Relaxed structures from a DFT study of S on Sb's site in AlSb (F-43m)

They can include metastable forms, forms that only their symmetry keeps from distorting, and reference structures, such as a clean host or a free molecule. Many lattices were held, and may come from another functional.

A supercell with the defect (32 Al, 1 S and 31 Sb atoms, charge +1), relaxed in r2SCAN:
64
Lattice="0 12.3673 0 -12.3673 0 0 0 0 12.3673" pbc="T T T"
Al -6.178 0.002 -0.001
Al 0 6.192 0
Al -9.275 9.27 -0.001
Al -12.29 0.077 0.078
Al -9.354 3.017 0.076
S -10.823 1.547 1.546
Sb -4.637 1.546 1.546
Sb -1.509 4.602 1.531
Sb -10.821 7.73 1.546
Sb -4.639 7.73 1.546
Sb -7.769 10.862 1.532
Sb -7.769 4.598 1.561
Sb -1.507 10.859 1.561
Al -9.354 0.078 3.014
Al -12.292 3.019 3.015
Al -3.097 0.002 3.093
Al -6.178 3.09 3.092
Al -9.275 6.191 3.092
Al -3.076 6.167 3.095
Al -6.202 9.294 3.094
Al 0.001 9.27 3.093
Sb -1.508 1.537 4.602
Sb -7.767 1.555 4.601
Sb -10.808 4.601 4.6
Sb -4.638 4.636 4.637
Sb -7.73 7.731 4.637
Sb -1.545 7.728 4.637
Sb -4.637 10.822 4.637
Sb -10.835 10.861 4.601
Al -0.001 0.002 6.19
Al -9.275 3.091 6.188
Al -3.076 3.097 6.168
Al -6.181 6.186 6.185
Al -0.003 6.167 6.167
Al -9.272 9.294 6.166
Al -3.094 9.272 6.185
Al -6.2 12.362 6.167
Sb -10.821 1.546 7.73
Sb -4.638 1.545 7.73
Sb -7.73 4.637 7.729
Sb -1.545 4.637 7.73
Sb -10.821 7.73 7.73
Sb -4.637 7.729 7.73
Sb -7.73 10.822 7.73
Sb -1.545 10.822 7.729
Al -9.274 0.002 9.27
Al -6.2 3.097 9.291
Al -0.001 3.091 9.27
Al -9.272 6.167 9.292
Al -3.094 6.187 9.273
Al -6.181 9.272 9.273
Al -0.002 9.294 9.293
Al -3.076 12.362 9.291
Sb -4.638 4.637 10.823
Sb -7.73 7.728 10.823
Sb -1.545 7.732 10.822
Sb -4.638 10.822 10.823
Sb -7.767 1.537 10.86
Sb -1.509 1.555 10.859
Sb -10.836 4.602 10.859
Sb -10.808 10.862 10.861
Al -3.097 3.091 12.366
Al -6.201 6.165 12.365
Al -3.075 9.293 12.365

A supercell with the defect (108 Al, 1 S and 107 Sb atoms, charge +1), relaxed in r2SCAN:
216
Lattice="0 18.5509 0 -18.5509 0 0 0 0 18.5509" pbc="T T T"
Al -6.189 0.003 0.004
Al -9.273 3.092 0
Al -6.183 6.182 -0.001
Al 0.001 6.197 0
Al -15.46 9.293 0.009
Al -9.282 9.269 0
Al -3.091 9.275 0.001
Al -12.365 12.375 0.003
Al -6.174 12.376 0.002
Al 0 12.368 0.002
Al -15.459 15.452 -0.001
Al -9.277 15.46 0.002
Al -3.062 15.492 0.003
Al -18.469 0.083 0.084
Al -15.543 3.013 0.08
S -17.005 1.549 1.544
Sb -10.82 1.547 1.545
Sb -4.638 1.545 1.546
Sb -7.73 4.636 1.544
Sb -1.499 4.592 1.527
Sb -17.004 7.737 1.547
Sb -10.845 7.712 1.54
Sb -4.618 7.707 1.545
Sb -7.729 10.822 1.546
Sb -1.546 10.822 1.546
Sb -17.005 13.914 1.548
Sb -4.618 13.935 1.546
Sb -7.73 17.004 1.547
Sb -13.961 17.055 1.53
Sb -13.962 4.594 1.561
Sb -13.913 10.836 1.554
Sb -10.841 13.939 1.553
Sb -1.498 17.054 1.568
Al -15.544 0.084 3.01
Al -18.47 3.01 3.009
Al -9.273 0.002 3.089
Al -3.101 0.002 3.096
Al -12.36 3.093 3.09
Al -6.189 3.088 3.087
Al -15.46 6.196 3.092
Al -9.282 6.18 3.083
Al -3.064 6.152 3.091
Al -12.369 9.278 3.089
Al -6.177 9.264 3.087
Al 0.001 9.282 3.091
Al -15.46 12.376 3.1
Al -9.284 12.376 3.09
Al -3.092 12.368 3.09
Al -12.397 15.496 3.098
Al -6.183 15.459 3.091
Al 0.001 15.452 3.097
Sb -7.729 1.543 4.636
Sb -1.501 1.534 4.596
Sb -13.96 1.561 4.592
Sb -16.989 4.591 4.59
Sb -10.824 4.638 4.637
Sb -4.632 4.625 4.624
Sb -13.912 7.73 4.638
Sb -7.732 7.719 4.627
Sb -1.538 7.718 4.625
Sb -17.004 10.824 4.639
Sb -10.823 10.822 4.636
Sb -4.636 10.814 4.633
Sb -13.919 13.931 4.641
Sb -7.73 13.913 4.637
Sb -1.547 13.912 4.64
Sb -10.827 17.018 4.635
Sb -4.637 17.002 4.639
Sb -17.021 17.054 4.598
Al -6.183 -0.001 6.182
Al -0.002 0.002 6.196
Al -15.459 3.093 6.192
Al -9.281 3.085 6.178
Al -3.065 3.096 6.153
Al -12.367 6.184 6.183
Al -6.184 6.172 6.173
Al -0.003 6.153 6.152
Al -15.46 9.275 6.183
Al -9.275 9.269 6.176
Al -3.089 9.265 6.177
Al -18.548 12.369 6.185
Al -12.369 12.372 6.182
Al -6.184 12.361 6.181
Al -15.454 15.498 6.165
Al -9.279 15.462 6.181
Al -3.093 15.456 6.185
Al -12.401 18.548 6.156
Sb -17.004 1.547 7.733
Sb -10.846 1.542 7.707
Sb -4.615 1.542 7.705
Sb -13.913 4.638 7.729
Sb -7.729 4.624 7.72
Sb -1.537 4.626 7.72
Sb -17.008 7.708 7.707
Sb -10.821 7.726 7.729
Sb -4.636 7.714 7.719
Sb -13.915 10.822 7.728
Sb -7.729 10.811 7.724
Sb -1.544 10.815 7.724
Sb -17.003 13.937 7.712
Sb -10.821 13.914 7.73
Sb -4.638 13.909 7.73
Sb -13.92 17.02 7.737
Sb -7.73 17.006 7.729
Sb -1.547 17.002 7.73
Al -15.46 0.01 9.289
Al -9.285 0.002 9.266
Al -3.09 0 9.274
Al -18.549 3.09 9.28
Al -12.368 3.091 9.274
Al -6.176 3.081 9.262
Al -15.461 6.184 9.273
Al -9.274 6.174 9.269
Al -3.091 6.17 9.268
Al -12.366 9.276 9.275
Al -6.183 9.263 9.267
Al 0.001 9.264 9.267
Al -15.461 12.375 9.267
Al -9.272 12.363 9.271
Al -3.09 12.361 9.274
Al -12.368 15.462 9.275
Al -6.183 15.458 9.276
Al 0.001 15.46 9.277
Sb -7.731 1.543 10.822
Sb -1.545 1.544 10.821
Sb -13.913 1.556 10.832
Sb -17.004 4.639 10.822
Sb -10.823 4.634 10.822
Sb -4.636 4.622 10.817
Sb -13.915 7.728 10.821
Sb -7.728 7.716 10.816
Sb -1.545 7.717 10.815
Sb -17.006 10.82 10.821
Sb -10.819 10.819 10.82
Sb -4.638 10.809 10.814
Sb -13.915 13.914 10.822
Sb -7.728 13.91 10.82
Sb -1.545 13.913 10.822
Sb -17.005 17.006 10.824
Sb -10.823 17.008 10.824
Sb -4.636 17.006 10.823
Al -18.549 0.003 12.365
Al -12.368 0.005 12.371
Al -6.174 0.003 12.377
Al -15.459 3.101 12.373
Al -9.285 3.088 12.377
Al -3.089 3.085 12.371
Al -18.549 6.182 12.369
Al -12.368 6.184 12.37
Al -6.18 6.175 12.363
Al -15.461 9.268 12.375
Al -9.271 9.27 12.362
Al -3.088 9.271 12.362
Al -18.549 12.375 12.375
Al -12.366 12.365 12.365
Al -6.179 12.363 12.363
Al -15.46 15.46 12.369
Al -9.273 15.459 12.366
Al -3.088 15.462 12.371
Sb -17.004 1.549 13.913
Sb -4.616 1.542 13.939
Sb -10.845 1.551 13.94
Sb -13.92 4.644 13.928
Sb -7.73 4.634 13.915
Sb -1.547 4.638 13.914
Sb -17.005 7.711 13.935
Sb -10.821 7.73 13.914
Sb -4.637 7.727 13.911
Sb -13.915 10.822 13.915
Sb -7.728 10.819 13.911
Sb -1.545 10.822 13.914
Sb -17.01 13.937 13.933
Sb -10.82 13.912 13.913
Sb -4.636 13.913 13.914
Sb -13.912 17.004 13.914
Sb -7.729 17.007 13.916
Sb -1.54 17.016 13.921
Al -15.457 0.003 15.45
Al -9.277 0.002 15.46
Al -12.395 3.105 15.491
Al -6.183 3.09 15.46
Al -0.001 3.093 15.451
Al -15.456 6.167 15.495
Al -9.278 6.183 15.461
Al -3.093 6.185 15.457
Al -12.368 9.276 15.461
Al -6.182 9.276 15.457
Al 0.001 9.277 15.46
Al -15.462 12.372 15.458
Al -9.273 12.366 15.458
Al -3.088 12.373 15.462
Al -12.366 15.458 15.457
Al -6.18 15.461 15.462
Al -0.004 15.493 15.489
Al -3.067 18.543 15.493
Sb -13.958 1.536 17.049
Sb -7.73 1.546 17.005
Sb -1.501 1.558 17.049
Sb -17.022 4.598 17.05
Sb -10.828 4.639 17.018
Sb -4.637 4.638 17.004
Sb -13.923 7.739 17.018
Sb -7.729 7.728 17.006
Sb -1.547 7.73 17.004
Sb -17.006 10.826 17.005
Sb -10.822 10.824 17.008
Sb -4.635 10.823 17.007
Sb -13.912 13.915 17.004
Sb -7.729 13.915 17.008
Sb -1.54 13.926 17.015
Sb -10.822 17.004 17.005
Sb -4.635 17.01 17.019
Sb -16.989 17.055 17.051
Al -12.359 0.002 18.549
Al -3.1 3.091 18.548
Al -12.402 6.161 18.547

A supercell with the defect (32 Al, 1 S and 31 Sb atoms, charge +1), relaxed in HSE06 with r2SCAN's correction to the forces for the k-mesh:
64
Lattice="0 12.3073 0 -12.3073 0 0 0 0 12.3073" pbc="T T T"
Al -6.147 0 0
Al -3.083 3.078 -0.001
Al 0.001 6.161 0
Al -9.232 9.226 0.001
Al -12.236 0.072 0.07
Al -9.301 3.006 0.071
S -10.77 1.538 1.538
Sb -4.615 1.538 1.538
Sb -1.503 4.58 1.525
Sb -10.769 7.692 1.539
Sb -4.615 7.692 1.538
Sb -7.728 10.806 1.527
Sb -7.728 4.579 1.551
Sb -1.502 10.805 1.551
Al -9.301 0.072 3.006
Al -12.237 3.008 3.006
Al -3.082 0.001 3.076
Al -6.147 3.077 3.076
Al -3.061 6.138 3.08
Al -9.229 6.161 3.076
Al -6.169 9.247 3.08
Al 0 9.225 3.076
Sb -1.502 1.526 4.579
Sb -7.728 1.552 4.58
Sb -10.756 4.58 4.579
Sb -4.615 4.614 4.615
Sb -7.692 7.693 4.615
Sb -1.538 7.692 4.615
Sb -10.782 10.805 4.579
Sb -4.615 10.77 4.614
Al -3.06 3.081 6.137
Al -0.003 6.138 6.137
Al -9.227 9.247 6.137
Al -6.169 12.304 6.137
Al 0 0.001 6.159
Al -9.231 3.077 6.16
Al -6.152 6.155 6.157
Al -3.08 9.228 6.156
Sb -10.769 1.538 7.692
Sb -4.615 1.539 7.692
Sb -7.696 4.614 7.696
Sb -1.538 4.615 7.692
Sb -10.769 7.692 7.692
Sb -4.616 7.692 7.693
Sb -7.693 10.769 7.692
Sb -1.538 10.77 7.692
Al -9.229 0.001 9.224
Al -6.169 3.081 9.247
Al 0 3.077 9.223
Al -9.229 6.138 9.248
Al -3.077 6.158 9.229
Al -6.153 9.227 9.229
Al -0.002 9.248 9.245
Al -3.061 12.304 9.246
Sb -7.728 1.526 10.806
Sb -1.503 1.552 10.805
Sb -10.783 4.578 10.806
Sb -4.615 4.615 10.769
Sb -7.696 7.69 10.774
Sb -1.535 7.696 10.771
Sb -10.756 10.806 10.804
Sb -4.616 10.769 10.769
Al -6.169 6.137 12.304
Al -3.06 9.248 12.304

A supercell with the defect (32 Al, 1 S and 31 Sb atoms, charge +1), relaxed in PBEsol with r2SCAN's correction to the forces for the k-mesh:
64
Lattice="0 12.3379 0 -12.3379 0 0 0 0 12.3379" pbc="T T T"
Al -6.163 0 0
Al -3.09 3.085 0
Al 0 6.175 0
Al -9.253 9.247 0
Al -12.256 0.082 0.082
Al -9.335 3.003 0.082
S -10.796 1.542 1.542
Sb -4.627 1.542 1.542
Sb -1.504 4.588 1.53
Sb -10.796 7.711 1.542
Sb -4.627 7.711 1.542
Sb -7.75 10.834 1.53
Sb -7.75 4.588 1.554
Sb -1.504 10.834 1.554
Al -9.335 0.082 3.002
Al -12.256 3.003 3.002
Al -3.09 0 3.084
Al -6.163 3.085 3.084
Al -9.253 6.175 3.084
Al -3.066 6.151 3.087
Al 0 9.247 3.084
Al -6.187 9.271 3.087
Sb -1.504 1.53 4.588
Sb -7.75 1.554 4.588
Sb -10.784 4.588 4.588
Sb -4.626 4.626 4.626
Sb -7.712 7.711 4.626
Sb -1.542 7.711 4.626
Sb -10.808 10.834 4.588
Sb -4.627 10.796 4.626
Al 0 0 6.175
Al -9.253 3.085 6.175
Al -3.066 3.088 6.151
Al -6.166 6.171 6.171
Al -0.003 6.151 6.151
Al -9.25 9.271 6.151
Al -3.087 9.251 6.171
Al -6.187 12.335 6.151
Sb -10.796 1.542 7.711
Sb -4.627 1.542 7.711
Sb -7.712 4.626 7.712
Sb -1.542 4.626 7.711
Sb -10.796 7.711 7.711
Sb -4.627 7.711 7.711
Sb -7.712 10.796 7.711
Sb -1.542 10.796 7.712
Al -9.253 0 9.247
Al 0 3.085 9.247
Al -6.187 3.088 9.271
Al -9.25 6.151 9.271
Al -3.087 6.171 9.251
Al -6.166 9.251 9.251
Al -0.003 9.271 9.271
Al -3.066 12.335 9.271
Sb -7.75 1.53 10.835
Sb -1.504 1.554 10.835
Sb -10.808 4.588 10.835
Sb -4.627 4.626 10.796
Sb -7.712 7.711 10.796
Sb -1.542 7.711 10.796
Sb -10.784 10.834 10.835
Sb -4.626 10.796 10.796
Al -6.187 6.151 12.335
Al -3.066 9.271 12.335
